Computed values

Calculations on Mg2Y3Sc [P4/mmm] with HSE06 yield a V/N of 28 A^3/atom.
With vdW-DF3-opt2, we obtain for Y2CuAgSn [Amm2] (at 6 GPa) a V/N of 21 A^3/atom.
With r2SCAN, we obtain for ZnAuPdCa [No. 160] a V/N of 20 A^3/atom.
With vdW-DF3-opt2, we obtain for chalcopyrite ZnGeAs2 [I-42d] (at 2 GPa) a V/N of 22 A^3/atom. In experiments on ZnGeAs2 (I-42d) at ambient pressure, the volume is 22.40 Å³/atom (diffraction).
With r2SCAN, we obtain for Ta5As2P3 [No. 187] a V/N of 16 A^3/atom.
With LAK, we obtain for CoCrTa2 [No. 225] a V/N of 15 A^3/atom.
Calculations on ScTiS [P4/nmm] with r2SCAN yield a V/N of 18 A^3/atom.
With HSE06, we obtain for MgNi2CoC [No. 123] (remark: doubtful: the cells may be in different spin or electronic states, so their differences needn't come from the stated change) a V/N of 11 A^3/atom.
Calculations on Pb2SnS3 [Pmmn] with PBEsol yield a V/N of 25 A^3/atom.
Calculations on Al3InP2As2 [No. 38] with r2SCAN yield a V/N of 23 A^3/atom.
With PBEsol, we obtain for KCuS [P63/mmc] a V/N of 21 A^3/atom.
With HSE06, we obtain for Y4Se3STe2 [No. 5] a V/N of 32 A^3/atom.
Calculations on Y3As2Bi [No. 164] (under biaxial strain of -1.6% in the (0001) plane) with HSE06 yield a V/N of 26 A^3/atom.
Calculations on In2Ga2AsP3 [Pm] with PET-OMat-S (machine-learned potential) yield a V/N of 24 A^3/atom.
Calculations on Ga2In3As4P [No. 160] with PET-OMAD-S (machine-learned potential) yield a V/N of 25 A^3/atom.
With optPBE-vdW, we obtain for Os2AlInO8 [P-1] a V/N of 11 A^3/atom.